[r2SCAN+rVV10] ordered RbI0.6Br0.2Cl0.2 [Imm2]: mass per unit volume = 3.47 g cm⁻³, energy above the convex hull of competing phases = 16 meV/atom, cohesive energy per atom = 2.99 eV atom⁻¹
[rev-vdW-DF2] BiGaO3 [Cm]: mass per unit volume = 8.21 g cm⁻³, energy above the convex hull of competing phases = 12 meV/atom
[r2SCAN+U] LiFe2F7 [C2/c]: E_f = -2.73 eV atom⁻¹
[r2SCAN+rVV10] Au2TcI6 [C2/m]: mass per unit volume = 6.10 g cm⁻³, energy above the convex hull of competing phases = 86 meV/atom, cohesive energy per atom = 2.60 eV atom⁻¹
[r2SCAN+rVV10] ZrAsBr [Pmmn]: mass per unit volume = 5.11 g cm⁻³, cohesive energy per atom = 4.75 eV atom⁻¹
[PBE] LuIrAl [Pnma]: E_f = -0.96 eV atom⁻¹
[r2SCAN+U] MgMnF6 [R-3]: volume per atom = 11.7 Å³ per atom
[r²SCAN] Th(AsO4)Cl [P4/nmm]: volume per atom = 20.8 Å³ per atom
[r2SCAN+U] Fe2P2O7 [P21/c]: volume per atom = 10.9 Å³ per atom [observed: volume = 11.11 Å³/atom (298 K, diffraction)]
[r²SCAN] MgNi4P2 [P4_2/mnm]: magnetic moment = 0.00 μ_B/atom
[r2SCAN+rVV10] BaCu2ThSe4 [C2/m]: mass per unit volume = 6.49 g cm⁻³, energy above the convex hull of competing phases = 22 meV/atom, cohesive energy per atom = 4.91 eV atom⁻¹
[r2SCAN+rVV10] BaSrOTe [P4/nmm]: mass per unit volume = 5.24 g cm⁻³, energy above the convex hull of competing phases = 46 meV/atom, cohesive energy per atom = 4.91 eV atom⁻¹
[r2SCAN+U+rVV10] Li2MnBr4 [Cmmm]: mass per unit volume = 3.97 g cm⁻³, energy above the convex hull of competing phases = 0 meV/atom
[r2SCAN+U] caesium manganese bromide (CsMnBr3) [P6_3/mmc]: magnetic moment = 0.00 μ_B/atom
[HSE06] LuTeF [Cmcm]: calculated minimum direct band gap = 2.75 eV
[r2SCAN+rVV10] CsAl3F10 [Immm]: mass per unit volume = 3.71 g cm⁻³, energy above the convex hull of competing phases = 16 meV/atom, cohesive energy per atom = 5.29 eV atom⁻¹
[r2SCAN+rVV10] ZnFe2Se4 [I-4]: largest atomic magnetic moment = 3.44 Bohr magnetons, magnetic polarization J = 0.00 T, lowest energy among non-FM spin configurations, referenced to FM = -466 meV per magnetic atom
[r2SCAN+rVV10] CsKPt [P6_3/mmc]: volume per atom = 32.3 Å³ per atom
[r2SCAN+U] MnScTiO4 [C2/m]: volume per atom = 12.0 Å³ per atom
[r²SCAN] KSrRh4As4 [P4/mmm]: mass per unit volume = 6.73 g cm⁻³, energy above the convex hull of competing phases = 8 meV/atom, cohesive energy per atom = 4.38 eV atom⁻¹, DOS(E_F) = 0.54 per eV per atom
[r²SCAN] rubidium hexafluorohafnate(IV) (Rb2HfF6) [P-3m1]: mass per unit volume = 4.99 g cm⁻³, energy above the convex hull of competing phases = -20 meV/atom, cohesive energy per atom = 5.16 eV atom⁻¹
[r²SCAN] Nb2MoRh [P4_2/mmc]: mass per unit volume = 9.74 g cm⁻³, cohesive energy per atom = 6.17 eV atom⁻¹, DOS(E_F) = 1.20 per eV per atom
[r2SCAN+rVV10] CrOF [Cmcm]: largest atomic magnetic moment = 2.42 Bohr magnetons, magnetic polarization J = 0.98 T, lowest energy among non-FM spin configurations, referenced to FM = 0.0 meV per magnetic atom
[r²SCAN] Li7Ca2CuN4 [Imm2]: magnetic moment = 0.00 μ_B/atom
[r²SCAN] MnVO4 [I4_1md]: largest atomic magnetic moment = 2.63 Bohr magnetons, magnetic polarization J = 0.82 T, magnitude of the spin polarisation P at the Fermi energy = 100 %, lowest energy among non-FM spin configurations, referenced to FM = 17 meV per magnetic atom
[r2SCAN with spin-orbit coupling in second variation] HfMnP [Pnma]: orbital magnetic moment of the most magnetic atom (r2SCAN) = 0.049 Bohr magnetons
[PBE] layered perovskite KLaTiO4: volume per atom = 14.5 Å³ per atom [observed: volume = 14.20 Å³/atom (298 K, diffraction)]
[r²SCAN] PtIrO4 [I4_1md]: volume per atom = 10.8 Å³ per atom
[r2SCAN+U] Cr3O5 [C2/m]: volume per atom = 10.7 Å³ per atom
[PBE] KLa2VO5 [I4/mcm]: magnetic moment = 0.00 μ_B/atom
[r²SCAN] Heusler Ru2MnGa [Fm-3m]: E_f = -0.34 eV atom⁻¹
[HSE06] Ba2ReTcO6 [Fm-3m]: magnetic moment = 0.00 μ_B/atom